First-principles data

formula	symmetry	system	observed	theory	remark	result
Au₂InAlS₂Se₂	C2, #5	-1% isotropic strain within the (010) plane	-	r2SCAN meta-GGA	doubtful: two programs disagree under PBEsol	lattice parameter b 11.87 Å; lattice parameter c 5.629 Å; distance from gold to the closest atom in its first coordination shell 2.308 Å; maximum first-shell bond length around gold 2.424 Å
HfAg	Pmma, #51	-	-	r2SCAN meta-GGA	doubtful	lattice parameter b 2.995 Å
monoclinic tungsten(VI) oxide	P2₁/c, #14	[010] axis strained uniaxially by +1%	WO3 (monoclinic, P21/c): a = 7.297, b = 7.528, c = 7.68 Å (powder, P21/n setting, XRD Rietveld refinement, on the paper's own axes); unstrained WO3 (P21/c): density = 7.16 g/cm³ (specific gravity)	DFT (PBEsol)	-	lattice parameter b 7.585 Å; density 7.047 g cm⁻³; ⟨d_NN⟩ 1.799 Å
LaYIr₂Al	C2, #5	-	-	DFT (PBEsol)	-	lattice parameter b 8.650 Å; lattice parameter c 4.122 Å; density 10.28 g cm⁻³; ⟨d_NN⟩ 2.727 Å; average nearest-neighbor distance around Y (CN = 15) 3.305 Å
monoclinic wolframite-type copper(II) tungstate	P2/c, #13	+3% isotropic strain within the (010) plane	unstrained CuWO4 (P-1): density = 7.5 g/cm³ (298 K)	HSE06 hybrid DFT	not the ground state; doubtful: two programs disagree under PBEsol	lattice parameter b 5.383 Å; lattice parameter c 5.239 Å; density 7.563 g cm⁻³; ⟨d_NN⟩ 1.859 Å; distance from tungsten to the closest atom in its first coordination shell 1.764 Å; maximum first-shell bond length around tungsten 2.121 Å
TeO₂ (tellurium dioxide)	P2₁2₁2₁, #19	-	b = 4.881 Å (single crystal, 296 K, single-crystal X-ray diffraction, on the paper's own axes); TeO2 (paratellurite, P41212): density = 5.99 g/cm³ (298 K)	DFT (PBEsol)	-	lattice parameter b 4.941 Å; lattice parameter c 8.565 Å; density 5.834 g cm⁻³; ⟨d_NN⟩ 1.894 Å
BaSrGa₄S₄Se₄	C222, #21	at 4 GPa	-	HSE06 hybrid DFT	-	lattice parameter b 10.59 Å; lattice parameter c 10.58 Å; density 4.634 g cm⁻³
CuSiSO₂	Pmc2₁, #26	at 1 GPa	-	r2SCAN+D3(BJ)	doubtful: two programs disagree under rVV10	lattice parameter b 5.947 Å; lattice parameter c 7.910 Å